Task: estimate the HSE06 result for orthorhombic Ta$_2$CSi in No. 26.
Answer: V/N 13.9 Å3/atom

Task: estimate the PBEsol result for orthorhombic InAlB$_2$P$_4$ in No. 25.
Answer: V/N 16.6 Å3/atom

Task: estimate the HSE06 result for Nb5Mo in P4/mmm.
Answer: V/N 17.3 Å3/atom

Q: What does HSE06 give for monoclinic Mo$_2$Ru$_2$CN in No. 6?
A: The V/N is 11.2 Å3/atom.

Q: What does HSE06 give for AuGeSiP3 in Cm?
A: The V/N is 19.8 Å3/atom.

Q: What does rVV10 give for AgGeSeS2 in C2/m (-1.5% biaxial strain in the (001) plane)?
A: The V/N is 23.5 Å3/atom.

Q: What does r²SCAN give for hexagonal Sc$_3$CoAl$_3$SiGe in No. 174?
A: The V/N is 16.6 Å3/atom.

Q: What does r²SCAN+D3(BJ) give for monoclinic tungsten oxide WO$_2$ in No. 15?
A: The V/N is 11.0 Å3/atom.
When WO2 (P21/c) is measured, the volume is 11.09 Å³/atom (diffraction).

Q: What does PET-OMat-S (machine-learned potential) give for rhombohedral scandium zinc aluminum oxide ScZnAlO$_4$ in No. 160 (-2.4% strain applied along the [0001] axis)?
A: The V/N is 11.0 Å3/atom.

Task: estimate the r²SCAN result for orthorhombic IrCuAl$_2$ intermetallic in No. 67.
Answer: V/N 13.3 Å3/atom

Task: estimate the HSE06 result for monoclinic BaBi$_2$S$_2$O$_4$ in No. 5.
Answer: V/N 20.3 Å3/atom

Q: What does LDA give for B11 TiAu in P4/nmm?
A: The V/N is 16.1 Å3/atom.
In the lab, TiAu (Pm-3m) shows a volume of 17.23 Å³/atom (diffraction).

Task: estimate the r²SCAN+D3(BJ) result for SnSSe in Pmn21.
Answer: V/N 24.7 Å3/atom

Task: estimate the r²SCAN result for MgBe3H4F4 in C2.
Answer: V/N 12.0 Å3/atom

Task: estimate the r²SCAN result for monoclinic AlIn$_3$NP$_2$As in No. 6.
Answer: V/N 21.7 Å3/atom

Task: estimate the HSE06 result for trigonal In$_2$CH$_2$ in No. 164.
Answer: V/N 17.6 Å3/atom

Q: What does LDA give for 1T-NbSe2 in P-3m1?
A: The V/N is 20.2 Å3/atom.
In experiments on NbSe2 (P-6m2), the volume is 22.24 Å³/atom (diffraction).

Task: estimate the r²SCAN result for rhombohedral magnesium beryllium mercury sulfide Mg$_2$BeHgS$_4$ in No. 160.
Answer: V/N 21.3 Å3/atom

Q: What does r²SCAN give for Ba3Ca in Cmmm?
A: The V/N is 59.0 Å3/atom.

Q: What does rVV10 give for monoclinic Au$_2$Br$_3$Cl in No. 6?
A: The V/N is 28.4 Å3/atom.

Q: What does TM give for rhombohedral Ti$_6$CSb in No. 148?
A: The V/N is 16.0 Å3/atom.

Task: estimate the HISS result for monoclinic Ir$_2$Au$_5$ intermetallic in No. 12.
Answer: V/N 16.5 Å3/atom

Task: estimate the r²SCAN result for orthorhombic scandium copper rhodium silicide Sc$_2$CuRh$_3$Si$_4$ in No. 21.
Answer: V/N 15.2 Å3/atom

Task: estimate the MACE-MPA-0 (machine-learned potential) result for orthorhombic In$_3$Al$_2$P$_2$As$_3$ in No. 44.
Answer: V/N 25.8 Å3/atom